DFT results

1. Nb2W2S7Te (P1): r2SCAN+D3(BJ) unit-cell edge length a 3.235 Å, unit cell dimension b 5.727 Å, unit-cell parameter c 13.08 Å
2. L12 FePd3: DFT (LDA) total magnetic moment per atom 1.1 μB/atom [lab value: saturation moment per atom 1.06 μB (Cu3Au type, 300 K)]
3. Ga6Sn intermetallic (P4/nbm): DFT (PBEsol) (remark: without LO-TO splitting) maximum zone-center phonon frequency (no LO-TO splitting) 207 cm-1
4. double perovskite Ca2ScSbO6, As at the Sb position, 1 in 4: hybrid DFT (HSE06) calculated width of the largest electronic gap close to E_F 5.462 eV, calculated HOMO-LUMO energy gap ΔE_HL 5.462 eV
5. Ti2PtPd intermetallic (Cmmm), Au at the Pd position, 1 in 8: r2SCAN+SOC electronic DOS in a window of about ±0.4 eV centered on the Fermi energy 1.055 states/eV per atom
6. titanium arsenide (Ti4As3) (I-43d), Sc at the Ti position, 1 in 16: HISS electronic DOS in a window of about ±0.4 eV centered on the Fermi energy 0.505 states/eV per atom
7. Y5Rh2Pd (Fmmm), neutral N interstitial, 32-atom cell, from the pure elements: DFT (PBEsol) (remark: doubtful: it relaxed to a cell whose proportions differ from the given one's by over 8%) defect formation energy -2.7 eV
8. Mg3BN3 (P63/mmc), As substituting for Mg (4-fold site), 1 in 18: hybrid DFT (HSE06) substitution energy E_sub 5.4 eV
9. silver thallium telluride (AgTl3Te2) (P21/c): hybrid DFT (HSE06) calculated E_g 0.8 eV
10. Zr2Ni2Sn (P42/mnm), (100) surface, 7.0 Å film: DFT (PBEsol) vacuum work function 3.8 eV
11. barium iridium arsenide (BaIrAs2) (Cmcm), (001) slab, 6.8 Å film: HSEsol (remark: doubtful: it includes the strain energy of another functional's geometry) surface energy σ 0.9 J m⁻²
12. WAl4 intermetallic (P1), Bi at the W position (11-fold site), 1 in 6: TPSS (remark: doubtful: it includes the strain energy of another functional's geometry) substitution energy E_sub 3.4 eV
13. strontium gallium silicide (SrGaSi) (I41md), neutral vacant Sr site, 30-atom cell: AM05 electronic DOS in a window of about ±0.4 eV centered on the Fermi energy 0.386 states/eV per atom
14. Ba2Zn7In intermetallic (C222), Sr at the Ba position, 1 in 6: SG4 electronic DOS in a window of about ±0.4 eV centered on the Fermi energy 0.577 states/eV per atom
15. (110) half-Heusler MnRhSb surface, 6.4 Å film: SevenNet-0 (machine-learned potential) surface energy σ 1.3 J m⁻²
16. vanadium silver gallium carbide (V4AgGaC2) (P-6m2), (11-20) slab, 7.2 Å film: WC (remark: doubtful: it includes the strain energy of another functional's geometry) surface energy σ 3.0 J m⁻²
17. (010) In2AlNP2 surface (Imm2), 9.8 Å film: r2SCAN+D3(BJ) surface energy σ 1.1 J m⁻²
18. palladium indium selenide (Pd5InSe) (P4/mmm), S at the Se position, 1 in 4: DFT (LDA) electronic DOS in a window of about ±0.4 eV centered on the Fermi energy 0.432 states/eV per atom
19. Zr3AgZn2 intermetallic (P4/mmm), neutral vacant Zn site, 24-atom cell: BEEF-vdW electronic DOS in a window of about ±0.4 eV centered on the Fermi energy 0.870 states/eV per atom
20. Hf2Si (dihafnium silicide) (I4/mcm), Ga at the Hf position, 1 in 16: hybrid DFT (HSE06) electronic DOS in a window of about ±0.4 eV centered on the Fermi energy 0.363 states/eV per atom
21. MAX-phase Ti2GaN: N12 electronic DOS in a window of about ±0.4 eV centered on the Fermi energy 0.450 states/eV per atom
22. magnesium aluminum gallium oxide (Mg2AlGa3O8) (R-3m): DFT (PBEsol) m_h* (harmonic average over directions) 1.404 mₑ, Hill-averaged shear modulus G_H 82.49 GPa, Hill Young's modulus E_H 214.7 GPa, maximum phonon frequency at Γ (simulation cell) 693.9 cm-1, MgAl2O4–MgGa2O4 mixing energy (Fd-3m endmembers as reference) 5.246 meV per atom, ν_H 0.301
23. potassium silver fluoride (K3Ag2F7) (Ccce), neutral vacant F site (site 2 of 3), 24-atom cell: HISS electronic DOS in a window of about ±0.4 eV centered on the Fermi energy 0.210 states/eV per atom
24. Ti4Cu4Al23Ga intermetallic (Fmmm): hybrid DFT (HSE06) electronic DOS in a window of about ±0.4 eV centered on the Fermi energy 0.252 states/eV per atom
25. (11-20) HgGeSe surface (P3m1), 3.9 Å film: DFT (PBEsol) average nearest-neighbour interatomic distance 2.547 Å, height difference between the highest and lowest nuclei in the film 2.163 Å, shortest interatomic distance 2.510 Å
26. Bi2Se2Te (Immm), (010) surface, 8.7 Å film: HISS+SOC calculated E_g 0.5 eV [lab value: bulk Bi2Se2Te (alloy, R-3m): band gap 0.25 eV (ARPES at 10-80 K)]
27. PtPd14Bi intermetallic (Amm2), neutral vacant Pd site (site 6 of 7), 32-atom cell, from the pure elements: r2SCAN+SOC (remark: doubtful: it includes the strain energy of another functional's geometry) defect formation energy 0.7 eV
28. MgZrF6 (magnesium hexafluorozirconate) (Fm-3m), Nb at the Zr position, 1 in 4: sX-LDA calculated width of the largest electronic gap close to E_F 5.601 eV, calculated HOMO-LUMO energy gap ΔE_HL 2.159 eV, cell spin magnetic moment 1 Bohr magnetons, largest local spin magnetic moment μ_spin 0.852 Bohr magnetons
29. nickel vanadium oxide (NiVO4) (C2/m), (001) slab, 12.0 Å film: HISS largest local spin magnetic moment μ_spin 1.043 Bohr magnetons
30. bismuthinite (bismuth(III) sulfide): TPSS electron effective mass 0.36 mₑ [lab value: electron mass 0.76 m_e (polycrystal, 3.4e+19 carriers per cm³, 295 K)]
31. strontium nickel zinc phosphide (Sr2NiZn2P3) (P63/mmc), Zr at the Sr position, 1 in 12: DFT (LDA) (remark: doubtful: it includes the strain energy of another functional's geometry) substitution energy E_sub 0.3 eV
32. NiIn2 intermetallic (Fddd): DFT (PBEsol) V/N 18 Å³/atom